Calculated properties

We ran PBEsol on FeNi5 [Cmmm] and found that its density of states within about 0.4 eV of the Fermi level is 1.037 states/eV per atom, its spin polarisation near the Fermi level is -57.25 % and its largest spin moment on one atom is 2.764 μB.

When KBr (Fm-3m) is measured, the band gap is 7.4 eV. We ran PBEsol on B1 KBr and found that its theoretical band gap is 4.3 eV.

When KAgBr2 [P4/mmm] (1 + 1 superlattice) is calculated with TPSS, the theoretical band gap is 1.3 eV.

When La2Rh4Si4ON [P4/mmm] (1 + 1 superlattice) is calculated with r2SCAN, the formation energy is -1.4 eV/atom.

We ran AM05 on YGe3 [Cmcm] (remark: doubtful: it includes the strain energy of another functional's geometry) and found that its formation energy is -0.5 eV/atom.

When SrLaCuSTe2 [Cmcm] is calculated with r2SCAN, the mean electron effective mass is 0.55 m_e.

When ordered Ta0.5Nb0.5Mo4 [P4/m] (1 + 1 superlattice) is calculated with PBEsol, the volume is 16 Å³/atom.

We ran PBEsol on ordered Pd2Al1.5Ga1.5 [P2/c] (2 + 2 superlattice) and found that its formation energy is -0.7 eV/atom.

When ordered Mo0.5W0.5Fe3 [Amm2] (1 + 1 superlattice) is calculated with PBEsol+DMFT, the largest lasting moment of a d shell in the paramagnet is 2.101 μB and the largest instantaneous moment of a d shell is 2.514 μB.

When SrNiSnGe2 [I4mm] is calculated with PET-OMat-S (machine-learned potential), the formation energy is -0.4 eV/atom.

When ordered IrSn0.5Ge0.5 [Pmma] (1 + 1 superlattice) is calculated with WC, the density of states within about 0.4 eV of the Fermi level is 0.407 states/eV per atom.

When SnPbBiSbO4Cl2 [Amm2] (1 + 1 superlattice) is calculated with MACE-MPA-0 (machine-learned potential), the formation energy is -1.4 eV/atom.